## NiZnGe (P4/mbm)
DFT-r2SCAN results
volume: 14.2 A^3/atom

## PCl3 (P-1)
r²SCAN+D4 results
volume: 28.2 A^3/atom

## MnNbRu2 (Fm-3m)
DFT-PBE results
volume: 14.8 A^3/atom

## Cl6CrKMn (R3)
DFT-PBE results
volume: 25.0 A^3/atom

## BaCo2O5Y (P4mm)
r²SCAN+U results
volume: 12.7 A^3/atom
experiment: BaCo2O5Y (P4/mmm): volume = 12.61 Å³/atom (diffraction)

## beta-BiKP2Se6
PBE+D3 results
volume: 26.2 A^3/atom
experiment: volume = 27.13 Å³/atom (diffraction)

## Li4GeS4 (P-1)
DFT-r2SCAN results
volume: 19.1 A^3/atom
experiment: Li4GeS4 (Pnma): volume = 18.59 Å³/atom (diffraction)

## Cs2NiO3 (Cmcm)
r²SCAN+rVV10 results
volume: 21.5 A^3/atom

## Cm3NCl6 (P-1)
r²SCAN+rVV10 results
volume: 25.2 A^3/atom

## CsI3Yb (Pnma)
r²SCAN+rVV10 results
volume: 44.1 A^3/atom

## Cs2Cu2O4Pd (P21/m)
DFT-r2SCAN results
volume: 18.9 A^3/atom

## Cu2S4SiSn (P3121)
r²SCAN+rVV10 results
volume: 19.7 A^3/atom